First-principles data

ordered In0.5Ga0.5Sb0.75As0.25 in #160 was studied in DFT (r2SCAN), where its D(E) averaged from about 0.2 eV below to about 0.2 eV above EF equals 0.020 states/eV per atom.
TiFe3O6 in #146 ((0001)-plane biaxial strain: +1%) was studied in DFT-PBE, where its D(E) averaged from about 0.2 eV below to about 0.2 eV above EF equals 0.619 states/eV per atom, its near-EF spin polarization equals -53.55 %, its largest local magnetic moment (spin contribution) equals 3.630 μ_B, its E(ε) − E(0) equals 1.636 meV per atom and its average in-plane stress (σxx + σyy)/2 (tensile > 0) equals 3.061 GPa.
Within r²SCAN+rVV10, Ti2AlN3 in #164 (at 8 GPa) is found to have a D(E) averaged from about 0.2 eV below to about 0.2 eV above EF of 0.246 states/eV per atom.
Within DFT (r2SCAN), ReSSe in #187 is found to have a D(E) averaged from about 0.2 eV below to about 0.2 eV above EF of 0.824 states/eV per atom.
Within PBEsol+D3(BJ), GaS in #194 (starting from the NiAs-type structure) is found to have a D(E) averaged from about 0.2 eV below to about 0.2 eV above EF of 0.279 states/eV per atom and a mean Fermi speed of 8.497 10⁵ m/s.
Within DFT-PBEsol, NbN in #225 is found to have a D(E) averaged from about 0.2 eV below to about 0.2 eV above EF of 0.445 states/eV per atom, a mean Fermi speed of 8.824 10⁵ m/s, a polycrystalline shear modulus in the Voigt-Reuss-Hill approximation of 140.5 GPa, a VRH Young's modulus of 370.1 GPa, an elastic constant C11 of 731.4 GPa and an elastic constant C12 of 140.8 GPa. As measured, NbN (Fm-3m) has a shear modulus of 165 GPa (Voigt average of elastic constants measured by neutron scattering), a Young's modulus of 400 GPa (sound velocity), a C11 of 608 GPa (295 K, neutron scattering) and a C12 of 134 GPa (295 K, neutron scattering).
Within RPBE, CoNiSn2 in #58 is found to have a D(E) averaged from about 0.2 eV below to about 0.2 eV above EF of 0.615 states/eV per atom.
Nb2MnFe in #123 was studied in DFT-PBE, where its D(E) averaged from about 0.2 eV below to about 0.2 eV above EF equals 0.788 states/eV per atom, its near-EF spin polarization equals 50.25 % and its largest local magnetic moment (spin contribution) equals 1.221 μ_B.
Within DFT-PBE, Pd3Fe in #12 (in the Ni3Fe lattice) is found to have a D(E) averaged from about 0.2 eV below to about 0.2 eV above EF of 0.849 states/eV per atom, a mean Fermi speed of 3.745 10⁵ m/s, a near-EF spin polarization of -32.45 % and a largest local magnetic moment (spin contribution) of 2.859 μ_B. Experiment gives unstrained Pd3Fe (Cu3Au (L1_2) type, ordered, Pm-3m) an ordered moment of 3 μB (for Fe, extrapolated to 0 K, neutron diffraction and magnetization).
3R-CaSi2 in R-3m (-1.2% biaxial strain in the (0001) plane) was studied in DFT-PBEsol, where its D(E) averaged from about 0.2 eV below to about 0.2 eV above EF equals 0.244 states/eV per atom, its mean Fermi speed equals 4.084 10⁵ m/s, its E(ε) − E(0) equals 3.267 meV per atom and its average in-plane stress (σxx + σyy)/2 (tensile > 0) equals -2.075 GPa.
Mo2S3 in #11 (+2.4% biaxial strain in (100), no Poisson relaxation) was studied in DFT-PBE, where its D(E) averaged from about 0.2 eV below to about 0.2 eV above EF equals 0.474 states/eV per atom, its E(ε) − E(0) equals 12.64 meV per atom and its average in-plane stress (σxx + σyy)/2 (tensile > 0) equals 5.026 GPa.
Within DFT-PBE, LaCu2Si2 in #139 (+3% axial strain in the [110] direction) is found to have a D(E) averaged from about 0.2 eV below to about 0.2 eV above EF of 0.297 states/eV per atom.